Simulation summary

- Mn2Pd3Ni3 [No. 99]: PET-OMat-S (machine-learned potential) Voigt–Reuss–Hill shear modulus 69.13 GPa, Hill-averaged Young's modulus 179.7 GPa, C11 209.0 GPa, C12 115.8 GPa, C13 125.5 GPa, C33 191.7 GPa
- w-boron nitride [No. 186], biaxial ε∥ = +1%, (0001) plane: DFT-r2SCAN static dielectric constant ε0 7.0; vs expt.: unstrained BN (phase not stated): static permittivity 4.1 (298 K)
- anatase-type tin dioxide: MACE-MPA-0+D3(BJ) (machine-learned potential) volume per atom 13.8 Å3/atom; vs expt.: SnO2 (P42/mnm): volume 11.91 Å³/atom (diffraction)
- FePtPd [P3m1], on the lattice of FePtNi: DFT-PBE electronic DOS in a window of about ±0.2 eV centered on the Fermi energy 0.745 states/eV per atom, Fermi-surface average of vF 4.762 10⁵ m/s, spin polarization P close to the Fermi level -45.19 %, largest local magnetic moment (spin contribution) 2.902 μB, intraband plasma frequency ωp (isotropic average) 6.952 eV, unscreened plasma energy in the basal plane 7.598 eV
- rock-salt tin monophosphide: SCAN volume per atom 21.4 Å3/atom
- Mo2CoNi2 [I4mm], on the lattice of Fe2CoNi2: DFT-PBEsol magnetic moment per atom 0.31 μ_B/atom
- SnSiO4 [No. 65]: rigid-ion Morse (force field) (remark: without LO-TO splitting) highest Γ-point phonon frequency 939 cm^-1
- NaYCr3O8 [No. 156]: DFT-r2SCAN largest local magnetic moment (spin contribution) 2.260 μB
- Nb5Al2C3 [R-3m]: PET-OMAD-S (machine-learned potential) heat of formation -0.59 eV/atom
- Pb2BiTaO6 [No. 38], biaxial ε∥ = -2.25%, (001) plane: DFT-PBE electron effective mass 0.52 m₀
- Zn4HgS5 [No. 119]: DFT-PBE D_calc 4.827 g/cc, average nearest-neighbor distance 2.385 angstrom, cell length a 3.910 angstrom, unit-cell edge length c 28.01 angstrom, mean distance d_avg of the 4 nearest atoms from the Zn site 2.366 angstrom
- CsCl-type AlIr: SCAN Fermi-surface average of vF 4.420 10⁵ m/s
- Hg4SSe2Te [P3m1], on the lattice of Cd4SSe2Te: DFT-PBEsol (remark: without LO-TO splitting) highest Γ-point phonon frequency 255 cm^-1
- strontium gallium tantalate [No. 87], biaxial ε∥ = +1%, (001) plane: HSE06@PBE computed VBM–CBM gap 5.89 eV
- mercury telluride [No. 216], +2.4% uniaxial strain parallel to [001]: revPBE+D3(BJ) (remark: without LO-TO splitting) highest Γ-point phonon frequency 117 cm^-1; vs expt.: HgTe (zinc blende, F-43m): highest zone-centre phonon 116 cm⁻¹ (film, 1.5 K, resonant Raman scattering)
- CuAl3 [No. 123]: PET-OMat-S (machine-learned potential) min. optical phonon freq. at Γ (imag. as negative) 90.06 cm^-1
- La4Ga2N5 [No. 12]: PET-OMat-S (machine-learned potential) min. optical phonon freq. at Γ (imag. as negative) 30.99 cm^-1
- φ-AgIn2 [I4/mcm], -0.8% biaxial strain in the (001) plane: PET-OMAD-S (machine-learned potential) volume per atom 21.6 Å3/atom; vs expt.: unstrained AgIn2 (I4/mcm): volume 22.17 Å³/atom (diffraction)
- Mo5B2Si [I4/mcm], at 15 GPa: DFT-PBEsol cell length a 5.910 angstrom, unit-cell edge length c 10.83 angstrom, D_calc 9.299 g/cc, average nearest-neighbor distance 2.258 angstrom, d_min(B–first shell) 2.037 angstrom, longest B bond length in the first coordination shell 2.351 angstrom; vs expt.: Mo5B2Si (D81, I4/mcm) at ambient pressure: a = 6.013, c = 11.03 Å; Mo5B2Si (T2, tetragonal D8, I4/mcm) at ambient pressure: density 8.8 g/cm³
- Co3PdGe4 [No. 6]: DFT-PBEsol electronic DOS in a window of about ±0.2 eV centered on the Fermi energy 0.444 states/eV per atom
- PtPdTe2S2 [No. 10]: DFT-r2SCAN heat of formation -0.36 eV/atom
- B2NAs [No. 187]: vdW-DF-C09 (remark: without LO-TO splitting) highest Γ-point phonon frequency 1200 cm^-1
- Sc6InN7 [No. 166], biaxial ε∥ = +2%, (0001) plane: DFT-PBEsol strain energy per atom 12.73 meV per atom, average in-plane stress (σxx + σyy)/2 (tensile > 0) 8.911 GPa
- HfZr3WC5 [R3m]: DFT-PBEsol computed VBM–CBM gap 0.00 eV